Computed values

crystal	symmetry	case	functional	remark	result	measured
CaMgTe2Mo2O12	P-4, No. 81	-	SOGGA11	-	electron band mass 1.54 m_e	-
Sr3AsBi(100) slab	Pmmn, No. 59	9.6 Å thick film	PBEsol	-	E_surf 0.7 J/m²	-
Hg2ZnCd3S2Se4	P1, No. 1	-	SG4	doubtful: the gap is so narrow that the bands may be inverted	directionally averaged hole effective mass (harmonic mean) 0.083 m_e	-
CrAg3S4	I-42m, No. 121	Br_{S}, 1 in every 16 substituted	r²SCAN	doubtful: it includes the strain energy of another functional's geometry	substitution energy -0.7 eV	-
MgHf4InC2	P-6m2	Sn substituting for In, 1 in 4	r²SCAN+SOC	-	DOS near EF (about ±0.4 eV) 0.414 states/eV per atom	-
Ti2V11	R-3m, No. 166	neutral Vac_{V} (6-fold site), 52 atoms per supercell	r²SCAN	-	mean radial shift ⟨Δr⟩ of the defect's first neighbours (negative if inward) -0.398 Å; displacement d_max of the most displaced host atom 0.450 Å	-
La2Ni2GeSi(11-20) slab	P-6m2, No. 187	6.1 Å thick film	HSE06	-	electron work function 3.3 eV	-
Y2IrNi	Fm-3m, No. 225	-	mBEEF	-	DOS near EF (about ±0.4 eV) 0.539 states/eV per atom	-
Bi4SeS2	R-3m, No. 166	neutral V_{Se}, 28 atoms per supercell	rMGGAC	-	DOS near EF (about ±0.4 eV) 0.241 states/eV per atom	-
melilite-type Sr2MnSi2O7	-	neutral V_{Mn}, 48 atoms per supercell	HSE06	-	calculated largest energy gap near the Fermi level 2.325 eV; calculated HOMO-LUMO energy gap ΔEHL 2.325 eV; net spin magnetic moment per cell 13 μB; maximum site-projected spin moment 4.241 μB	-
HfRu3C	Pm-3m, No. 221	Ta_{Hf}, 1 in every 8 substituted	PET-OMAD-S (machine-learned potential)	-	substitution energy 1.0 eV	-
InAlSe2(010) slab	Cc, No. 9	4.3 Å thick film	r²SCAN	-	calculated Eg 1.9 eV	-
ZnAl2GeN4	I-42m, No. 121	Bi_{Ge}, 1 in every 5 substituted	HLE17	-	net spin magnetic moment per cell 0.995 μB; maximum site-projected spin moment 0.188 μB	-
In5AsSb4	Cm, No. 8	neutral As_{In} (next to 2 As and 2 Sb), 30 atoms per supercell	HSE06	-	calculated largest energy gap near the Fermi level 0.552 eV; calculated HOMO-LUMO energy gap ΔEHL 0.552 eV	-
La2ZnCrO6	R-3, No. 148	Al_{Zn}, 1 in every 4 substituted	r²SCAN	-	calculated largest energy gap near the Fermi level 1.339 eV; calculated HOMO-LUMO energy gap ΔEHL 0.113 eV	-
Zn3Ta2O8	C2/c	Hg substituting for Zn (site 2 of 2), 1 in 6	PBE0	-	calculated largest energy gap near the Fermi level 5.306 eV; calculated HOMO-LUMO energy gap ΔEHL 5.306 eV	undoped Zn3Ta2O8 (C2/c): band gap 4.5 eV (powder, UV-Vis diffuse reflectance)
dimagnesium silicate (Mg2SiO4)	P-3m1, No. 164	Mn_{Mg} (site 1 of 2), 1 in every 12 substituted	r²SCAN+rVV10	-	net spin magnetic moment per cell 5 μB; maximum site-projected spin moment 4.509 μB	-
LaBS3	P21/m	(100) surface, 10.0 Å film	HISS	-	calculated Eg 3.1 eV	bulk LaBS3 (Pna21): band gap 3.18 eV
HfZrBi	I4mm, No. 107	-	r²SCAN	-	DOS near EF (about ±0.2 eV) 0.879 states/eV per atom; mean Fermi velocity ⟨vF⟩ 2.801 10⁵ m/s	-
Co3NiSiGe	Pmn21	(100) surface, 7.4 Å film	PBEsol	-	⟨dNN⟩ 2.308 Å; slab thickness between the outermost nuclei 5.964 Å; min. internuclear distance 2.259 Å	-
Ca6Mg2N	Fm-3m	-	HSE06	-	calculated Eg 0.0 eV	-
TaNi7	P-6m2, No. 187	neutral N_{i}, Ta-rich case, periodic cell with 24 atoms	SG4	doubtful: it includes the strain energy of another functional's geometry	E_form 0.2 eV	-
YCoSn	Pnma	(100) surface, 10.8 Å film	r²SCAN	-	DOS near EF (about ±0.2 eV) 0.687 states/eV per atom	-
SrP2(001) slab	P21/c, No. 14	5.9 Å thick film	sX-LDA	-	calculated lowest direct band-gap energy E_dir 0.628 eV	bulk SrP2 (P21/c): smallest direct gap 1.5 eV (UV-vis spectroscopy)
Ba5Ga5Si	P-6m2, No. 187	neutral Si_{Ga} (4-fold site), 33 atoms per supercell	HSE06	-	DOS near EF (about ±0.4 eV) 0.281 states/eV per atom	-
Ta4FeCo	I422, No. 97	-	r²SCAN	-	DOS near EF (about ±0.2 eV) 0.944 states/eV per atom	-
Ni5Cu(110) slab	P4/mmm, No. 123	3.5 Å thick film	r²SCAN+rVV10	doubtful	near-EF spin polarization -68.27 %	-
KICl2	C2/c	(001) surface, 8.7 Å film	SevenNet-l3i5 (machine-learned potential)	-	E_surf 0.1 J/m²	-
Ga8PAs7	Cmm2, No. 35	neutral As_{Ga} (site 4 of 4), supercell size: 32 atoms, reference: pure elements	PBEsol	-	E_form 2.1 eV	-
Nb5Cr4Fe(101) slab	P4/mmm, No. 123	6.0 Å thick film	HSE06	doubtful: it includes the strain energy of another functional's geometry	E_surf 2.0 J/m²	-
MnPt3	P63/mmc	(0001) surface, 6.8 Å film	HSE06	-	DOS near EF (about ±0.2 eV) 0.366 states/eV per atom; near-EF spin polarization 9.77 %; maximum site-projected spin moment 4.459 μB	-
TaZn3	P4/mmm, No. 123	Ga_{Zn} (next to 4 Ta and 8 Zn), 1 in every 24 substituted	HSE06	-	DOS near EF (about ±0.4 eV) 0.227 states/eV per atom	-